DFT results

PBE gives HfSn3F10 [Pmmm] a calculated minimum direct energy gap of 2.397 eV.
HSE06 predicts that ordered MoS0.5Se1.5 [P3m1] has a calculated minimum direct energy gap of 1.708 eV.
LDA predicts that ZrH4 [Cmcm] has a calculated minimum direct energy gap of 1.385 eV.
HSE06 gives ordered InP0.5As0.5 [P3m1] a calculated minimum direct energy gap of 0.611 eV.
GW (G0W0@PBE) predicts that carbon [P43212] has a calculated minimum direct energy gap of 6.855 eV. When C (diamond, Fd-3m) is measured, the smallest direct gap is 7.12 eV (single crystal, 133 K, reflectance).
PBE+D4 predicts that Ga3InTe2Se2 [P3m1] ((0001) plane strained biaxially by -2.4%) has a calculated minimum direct energy gap of 0.741 eV.
HSE06@PBE predicts that Zr3HfBa4O12 [Im-3m] (+2% (001) biaxial strain, out-of-plane dimension fixed) has a calculated minimum direct energy gap of 5.064 eV.
HSE06@PBE gives ordered Ga1.5Al0.5O3 [Cm] ((010) plane strained biaxially by -1.5%) a calculated minimum direct energy gap of 4.654 eV. In experiments on Ga1.5Al0.5O3 (alloy, monoclinic beta, C2/m), the band gap is 5.15 eV (film, XPS energy loss onset).